YIrSn [No. 189]
functional: DFT-r2SCAN
volume: 21 Å3/atom

YZrO₂N [No. 33]
functional: DFT-r2SCAN
volume: 13 Å3/atom

LiCuSe [No. 129]
functional: DFT-r2SCAN
volume: 16 Å3/atom

lithium iron(III) oxide [No. 227]
functional: DFT-r2SCAN
volume: 9 Å3/atom

TlCaBr3 [Cmcm]
functional: DFT-PBE
volume: 34 Å3/atom

CsCoSnO₄ [No. 59]
functional: r2SCAN+rVV10
volume: 16 Å3/atom

beryllium carbonate [No. 40]
functional: DFT-r2SCAN
volume: 10 Å3/atom

diphosphorus triselenide [No. 199]
functional: DFT-r2SCAN
volume: 44 Å3/atom

BaNdB₈ [No. 65]
functional: DFT-PBE
volume: 12 Å3/atom

Na₃Nb₃O₆(BO₃)₂ [No. 9]
functional: DFT-r2SCAN
volume: 12 Å3/atom

Ba₂Sr₂BiBr₅ [No. 71]
functional: r2SCAN+rVV10
volume: 38 Å3/atom

LaNI [No. 12]
functional: r2SCAN+rVV10
volume: 27 Å3/atom

Ba2Sr2Nb2O9 [P-3]
functional: r2SCANh
volume: 16 Å3/atom

Ca3Al2As4 [C2/c]
functional: r2SCAN+rVV10
volume: 24 Å3/atom

trilithium heptaphosphide [No. 173]
functional: DFT-r2SCAN
volume: 24 Å3/atom

NaBiO₂ [No. 15]
functional: DFT-PBE
volume: 16 Å3/atom
observed: volume 15.60 Å³/atom (diffraction)

Ni₈O₉ [No. 139]
functional: r2SCAN+U
volume: 9 Å3/atom

ordered RhIn₀.₅Al₀.₅ [No. 225]
functional: DFT-r2SCAN
volume: 15 Å3/atom

Mn₇O₈ [No. 111]
functional: r2SCAN+U
volume: 14 Å3/atom

LiMnO(PO₄) [No. 2]
functional: r2SCAN+U
volume: 10 Å3/atom

CsMnAs [No. 129]
functional: r2SCAN+rVV10
volume: 28 Å3/atom

Ca3Y4Te5Br8 [C2/m]
functional: DFT-r2SCAN
volume: 36 Å3/atom

CsAuTe [No. 51]
functional: rev-vdW-DF2
volume: 39 Å3/atom
observed: volume 39.55 Å³/atom (diffraction)

rhenium oxytrichloride [No. 12]
functional: DFT-r2SCAN
volume: 23 Å3/atom